1. NdHfN2 (R-3m): PBE E<sub>form</sub> -1.55 eV atom⁻¹
2. CsCl-type MgLu: r2SCAN incompressibility 48 GPa
3. HgBi<sub>2</sub>O<sub>6</sub> (#162): r2SCAN crystallographic density D<sub>x</sub> 9.07 g/cm3, signed distance to the hull of all other phases (positive above) 115 meV per atom, cohesive energy 3.16 eV atom⁻¹, density of states at the Fermi level 0.05 per eV per atom
4. Fe3GaSe6 (P63): r2SCAN mean atomic volume 24.8 Å^3/atom
5. SnSbAsTe (#160): rev-vdW-DF2 E<sub>form</sub> -0.13 eV atom⁻¹
6. (C<sub>3</sub>H<sub>3</sub>N<sub>3</sub>)<sub>2</sub>(I<sub>2</sub>) (#2): r2SCAN+D4 E<sub>form</sub> 0.08 eV atom⁻¹
7. Ga<sub>3</sub>Ni<sub>4</sub>Nb (#229): PBE E<sub>form</sub> -0.26 eV atom⁻¹
8. ZrBeGa (P63/mmc): r2SCAN E<sub>form</sub> -0.55 eV atom⁻¹
9. AgYSe<sub>2</sub> (#109): HSEsol mean atomic volume 23.9 Å^3/atom
10. Li13Pd3 (C2/m): r2SCAN E<sub>form</sub> -0.20 eV atom⁻¹
11. SnTa<sub>6</sub>Si (#200): r2SCAN magnetic moment per atom 0.00 μ_B/atom
12. Mn<sub>3</sub>LiO<sub>4</sub> (#12): r2SCAN+U largest atom-resolved magnetic moment 4.20 μ_B, net magnetization 0.07 T, magnitude of the spin polarization at the Fermi level 3 %, magnetic energy difference ΔE = E<sub>other</sub> − E<sub>FM</sub> (lowest-energy other order) -39 meV per magnetic atom
13. P (#220): r2SCAN+rVV10 E<sub>form</sub> 0.51 eV atom⁻¹; vs experiment: P (red): formation enthalpy = -18 kJ/mol (relative to white P)
14. WO<sub>3</sub> (#189): r2SCAN+rVV10 crystallographic density D<sub>x</sub> 6.43 g/cm3, signed distance to the hull of all other phases (positive above) 33 meV per atom, cohesive energy 6.54 eV atom⁻¹; vs experiment: WO3 (P21/c): density = 7.16 g/cm³ (specific gravity), cohesive energy = 2439.8 kJ/mol (standard enthalpy of atomisation at 298 K)
15. Co<sub>4</sub>HfGe<sub>2</sub> (#136): PBE largest atom-resolved magnetic moment 0.67 μ_B, net magnetization 0.00 T, magnitude of the spin polarization at the Fermi level 0.0 %, magnetic energy difference ΔE = E<sub>other</sub> − E<sub>FM</sub> (lowest-energy other order) -5 meV per magnetic atom
16. IrCoBi<sub>2</sub>Se<sub>2</sub> (#4): r2SCAN+rVV10 crystallographic density D<sub>x</sub> 11.43 g/cm3, signed distance to the hull of all other phases (positive above) 49 meV per atom, cohesive energy 4.09 eV atom⁻¹
17. ReCl4 (Cmce): r2SCAN+rVV10 mean atomic volume 22.8 Å^3/atom
18. Tl2SnBr6 (Fm-3m): HSEsol magnetic moment per atom 0.00 μ_B/atom
19. BeYbGe (#129): r2SCAN incompressibility 72 GPa
20. AlBO<sub>3</sub> (#15): r2SCAN0 mean atomic volume 7.5 Å^3/atom; vs experiment: AlBO3 (R-3c): volume = 7.91 Å³/atom (diffraction)
21. GaTlRb<sub>2</sub>F<sub>6</sub> (#14), no spin: r2SCAN mean atomic volume 18.1 Å^3/atom
22. VCrAlO<sub>7</sub> (#4): r2SCAN theoretical min. direct gap 2.27 eV
23. AlPtHf (#194): r2SCAN E<sub>form</sub> -0.99 eV atom⁻¹
24. FeKS<sub>2</sub> (#15): r2SCAN theoretical min. direct gap 1.45 eV
25. FeSbO<sub>4</sub> (#35): r2SCAN+U E<sub>form</sub> -1.69 eV atom⁻¹
26. Bi<sub>2</sub>HgNa<sub>2</sub>Rb<sub>2</sub> (#166): PBE mean atomic volume 44.0 Å^3/atom
27. PbTlBr<sub>3</sub> (#63): r2SCAN+rVV10 magnetic moment per atom 0.00 μ_B/atom
28. Tl<sub>6</sub>SI<sub>4</sub> (#128): r2SCAN+rVV10 magnetic moment per atom 0.00 μ_B/atom
29. Mn2Fe2Ge (I4/mmm), double counting: fixed, kelvin: 600: PBEsol+DMFT at 600 K with a fixed double counting, paramagnetic DMFT spectral gap in the paramagnetic state 0.0 eV, largest long-time local moment (z component, paramagnetic DMFT) 3.2 μ_B, largest equal-time local moment along one axis in DMFT 3.48 μ_B
30. BeScGe (#194): r2SCAN E<sub>form</sub> -0.65 eV atom⁻¹
31. BaCu5CdP2 (P4/mmm): r2SCAN mean atomic volume 16.9 Å^3/atom
32. Ga<sub>3</sub>Ir<sub>2</sub>Sc<sub>2</sub>Lu (#156): PBE mean atomic volume 18.6 Å^3/atom